* Hg4Se3S [Cc, #9]: rev-vdW-DF2 volume 27 Å³ per atom
* tantalum monosulfide [P6_3/mmc, #194]: r²SCAN+rVV10 volume 15 Å³ per atom
* C6H12O6Re2S2 [P-1, #2], at 4 gigapascals: rVV10 volume 9 Å³ per atom; vs measured: C6H12O6Re2S2 (P-1) at ambient pressure: volume = 11.32 Å³/atom (173 K, diffraction)
* Pb6S2SeTe3 [C2/m, #12], (001)-plane biaxial strain: -0.75%: SevenNet-0 (machine-learned potential) volume 32 Å³ per atom
* Ti2W3Ni [C2, #5], at 2 gigapascals: r2SCAN volume 15 Å³ per atom
* Mg3Zr2TaZn3Sn3 [P-1, #2], P-1-type order, 56% pairs of dissimilar atoms: r2SCAN volume 19 Å³ per atom
* Pb2ZnSeTe2 [I4/mmm, #139]: LDA volume 28 Å³ per atom
* MnIr3Al2 [P-3m1, #164]: PBEsol volume 13 Å³ per atom
* Cr2W5 [C2/m, #12], (010)-plane biaxial strain: +1.2%: r2SCAN volume 15 Å³ per atom
* NbCr6Ge6 [P6/mmm, #191]: PET-OMat-S (machine-learned potential) volume 14 Å³ per atom
* bismuth telluride [Imm2, #44]: PBEsol volume 35 Å³ per atom; vs measured: Bi2Te3 (R-3m): volume = 33.87 Å³/atom (diffraction)
* Au2TeBr6 [R-3, #148]: HSE06+D3(BJ) volume 28 Å³ per atom
* CaZrNb2O8 [I-4m2, #119]: MACE-MPA-0 (machine-learned potential) volume 14 Å³ per atom
* Ti5Mo3C2N2 [C2, #5]: PBEsol volume 12 Å³ per atom
* cubic BaTiO3 [Pm-3m]: HSE06 volume 13 Å³ per atom; vs measured: volume = 12.86 Å³/atom (diffraction)
* Ca2ScPd4Ge3 [P-4m2, #115]: PBEsol volume 19 Å³ per atom
* CuAgSbO3 [Pc, #7]: PBEsol volume 13 Å³ per atom
* Ni2PdSn [Ama2, #40], at 4 gigapascals: r2SCAN volume 14 Å³ per atom
* LLF [P2/c, #13]: PBEsol volume 11 Å³ per atom
* β-BiFeO3 [Pnma], at 6 GPa: PET-OMat-S (machine-learned potential) (remark: not the ground state) volume 12 Å³ per atom; vs measured: BiFeO3 (R3c) at ambient pressure: volume = 12.46 Å³/atom (298 K, diffraction)
* Mg2Sn5S5Se2 [R3m, #160]: r2SCAN volume 23 Å³ per atom
* MgNiGaO4 [Imma, #74], (100)-plane biaxial strain: +0.5%: PBEsol volume 10 Å³ per atom
* Hf3Ga2 [P4/mbm], +3% biaxial strain in the (001) plane: r2SCAN volume 19 Å³ per atom
* LaAlSe2 [Cm, #8], at 6 gigapascals: AM05 volume 22 Å³ per atom